Calculated properties

Calculations on monoclinic La₂Pd₂SnZn (Pc, #7) with optB86b-vdW yield a D(E) averaged from about 0.4 eV below to about 0.4 eV above E_F of 0.696 states/eV per atom.
With DFT (r2SCAN), we obtain for hexagonal Fe₆Ge₆Sc (P6/mmm, #191) (FM ordering) a D(E) averaged from about 0.4 eV below to about 0.4 eV above E_F of 0.471 states/eV per atom, a spin polarisation near the Fermi level of -14.37 % and a maximum spin magnetic moment on a single atom of 2.440 Bohr magnetons. In experiments on Fe6Ge6Sc (P6/mmm), the ordered moment is 1.52 μB (for Fe, 2 K, powder neutron diffraction).
With DFT (LDA), we obtain for rhombohedral Ni₃Ru₂Si₈Ta₂ (R3m, #160) a D(E) averaged from about 0.4 eV below to about 0.4 eV above E_F of 0.465 states/eV per atom.
With DFT (PBE), we obtain for CoNi3Si8 (Cmmm) a D(E) averaged from about 0.4 eV below to about 0.4 eV above E_F of 0.215 states/eV per atom.
Calculations on rhombohedral AlMg₂Mn₃S₈ (R3̄m, #166) (cell parameters taken from Mg₂Mn₃AlSe₈) with vdW-DF-cx yield a D(E) averaged from about 0.4 eV below to about 0.4 eV above E_F of 0.376 states/eV per atom, a spin polarisation near the Fermi level of 93.89 % and a maximum spin magnetic moment on a single atom of 3.861 Bohr magnetons.
With DFT (PBEsol), we obtain for TiSe (Pm-3m) a D(E) averaged from about 0.4 eV below to about 0.4 eV above E_F of 0.614 states/eV per atom.
With DFT (PBE), we obtain for orthorhombic S₁₀Ta₃V (Pmm2, #25) (3 GPa) a D(E) averaged from about 0.4 eV below to about 0.4 eV above E_F of 0.444 states/eV per atom.
With DFT (PBE), we obtain for orthorhombic CdTl (Pmma, #51) (cell parameters taken from MgCd) a D(E) averaged from about 0.4 eV below to about 0.4 eV above E_F of 0.347 states/eV per atom.
Calculations on hexagonal Mo₂NbReS₈ (P6̄m2, #187) with PBE+D3(BJ) yield a D(E) averaged from about 0.4 eV below to about 0.4 eV above E_F of 0.395 states/eV per atom and a spin polarisation near the Fermi level of 8.98 %.
With DFT (PBE), we obtain for monoclinic C₆HfNb₃Ta₂ (Cm, #8) (+3% biaxial strain in (100), no Poisson relaxation) a D(E) averaged from about 0.4 eV below to about 0.4 eV above E_F of 0.339 states/eV per atom.
Calculations on trigonal Mo₃Se₄Te₄Ti (P3m1, #156) (+2% biaxial strain in (0001), no Poisson relaxation) with SCAN yield a D(E) averaged from about 0.4 eV below to about 0.4 eV above E_F of 0.282 states/eV per atom.
Calculations on hexagonal AlN₃Ti₂V₂ (P6₃mc, #186) (12 GPa) with DFT (r2SCAN) yield a D(E) averaged from about 0.4 eV below to about 0.4 eV above E_F of 0.536 states/eV per atom.
Calculations on orthorhombic Au₂In₃Pd₂Sn (Amm2, #38) ([001] axis strained uniaxially by +1.2%) with DFT (PBEsol) yield a D(E) averaged from about 0.4 eV below to about 0.4 eV above E_F of 0.340 states/eV per atom and an axial stress under uniaxial loading (tensile positive) of 1.028 GPa.
With DFT (r2SCAN), we obtain for trigonal HfN₃TaTi (P3̄m1, #164) (+1.5% biaxial strain parallel to (0001)) a D(E) averaged from about 0.4 eV below to about 0.4 eV above E_F of 0.374 states/eV per atom.
With DFT (PBEsol), we obtain for tetragonal HfO₈Ti₂V (P4̄m2, #115) (+1.2% biaxial strain parallel to (001)) a D(E) averaged from about 0.4 eV below to about 0.4 eV above E_F of 0.266 states/eV per atom, a spin polarisation near the Fermi level of 78.07 %, a maximum spin magnetic moment on a single atom of 0.845 Bohr magnetons, an E_strain of 3.059 meV per atom and a direction-averaged in-plane stress σ_ip (positive for tension) of 3.573 GPa.
With DFT (PBE), we obtain for rubidium-intercalated graphite (RbC₈) (cell parameters taken from KC₈) (remark: doubtful) a D(E) averaged from about 0.4 eV below to about 0.4 eV above E_F of 0.181 states/eV per atom.
Calculations on trigonal CHfMo₅N₅ (P3m1, #156) (-2.25% biaxial strain parallel to (0001)) with r2SCAN+rVV10 yield a D(E) averaged from about 0.4 eV below to about 0.4 eV above E_F of 0.379 states/eV per atom, an E_strain of 22.21 meV per atom and a direction-averaged in-plane stress σ_ip (positive for tension) of -15.95 GPa.
Calculations on Ta2Fe3Ga (P63/mmc) with revTPSS yield a D(E) averaged from about 0.4 eV below to about 0.4 eV above E_F of 0.771 states/eV per atom, a spin polarisation near the Fermi level of 24.19 % and a maximum spin magnetic moment on a single atom of 1.688 Bohr magnetons.
With r2SCAN+rVV10, we obtain for Sn2WMoS8 (Pmm2) (+1.5% uniaxial strain along [100]) a D(E) averaged from about 0.4 eV below to about 0.4 eV above E_F of 0.290 states/eV per atom.
With WC, we obtain for hexagonal C₃NbV₄ (P6₃/mmc, #194) (5 GPa) a D(E) averaged from about 0.4 eV below to about 0.4 eV above E_F of 0.616 states/eV per atom.
Calculations on trigonal N₄Nb₂TaV (P3m1, #156) (P3m1 atomic arrangement with 9% mixed pairs) with DFT (PBEsol) yield a D(E) averaged from about 0.4 eV below to about 0.4 eV above E_F of 0.175 states/eV per atom.
With DFT (PBE), we obtain for orthorhombic PbS₈Sn₃ (Cmmm, #65) a D(E) averaged from about 0.4 eV below to about 0.4 eV above E_F of 0.365 states/eV per atom.
With LAK, we obtain for rhombohedral LuMo₆S₈ (R3̄, #148) (remark: doubtful) a D(E) averaged from about 0.4 eV below to about 0.4 eV above E_F of 0.267 states/eV per atom.
With optB88-vdW, we obtain for orthorhombic HfO₈V₃ (Pmmm, #47) a D(E) averaged from about 0.4 eV below to about 0.4 eV above E_F of 0.542 states/eV per atom, a spin polarisation near the Fermi level of 96.06 % and a maximum spin magnetic moment on a single atom of 1.082 Bohr magnetons.
With DFT (PBE), we obtain for trigonal Ga₂GeSb₂Te₇ (P3̄m1, #164) (remark: doubtful) a D(E) averaged from about 0.4 eV below to about 0.4 eV above E_F of 0.289 states/eV per atom.
With LAK, we obtain for trigonal Mo₂N₃W (P3̄m1, #164) (+1.6% biaxial strain in (0001), no Poisson relaxation) a D(E) averaged from about 0.4 eV below to about 0.4 eV above E_F of 0.459 states/eV per atom.
With DFT (PBEsol), we obtain for trigonal Al₂C₂Hf₃Ti (P3̄m1, #164) a D(E) averaged from about 0.4 eV below to about 0.4 eV above E_F of 0.347 states/eV per atom.
Calculations on tetragonal MoO₆Re (P42₁2, #90) with DFT (PBEsol) yield a D(E) averaged from about 0.4 eV below to about 0.4 eV above E_F of 0.164 states/eV per atom.
Calculations on orthorhombic Mo₂Si₁₀W₃ (Fmmm, #69) (+4.5% [100] uniaxial strain, lateral dimensions fixed) with DFT (PBEsol) yield a D(E) averaged from about 0.4 eV below to about 0.4 eV above E_F of 0.130 states/eV per atom, an E_strain of 36.19 meV per atom and an axial stress under uniaxial loading (tensile positive) of 18.36 GPa.
Calculations on orthorhombic Cu₂Ge₂HfTi (Cmmm, #65) with revPBE yield a D(E) averaged from about 0.4 eV below to about 0.4 eV above E_F of 0.370 states/eV per atom.
With DFT (PBEsol), we obtain for trigonal HfMoN₂ (P3m1, #156) (-1.6% biaxial strain parallel to (0001)) a D(E) averaged from about 0.4 eV below to about 0.4 eV above E_F of 0.339 states/eV per atom, an E_strain of 10.44 meV per atom and a direction-averaged in-plane stress σ_ip (positive for tension) of -9.892 GPa.
Calculations on monoclinic Au₄Cu₃PdSn₄ (C2/m, #12) (-3.6% [001] uniaxial strain, lateral dimensions fixed) with DFT (PBE) yield a D(E) averaged from about 0.4 eV below to about 0.4 eV above E_F of 0.328 states/eV per atom.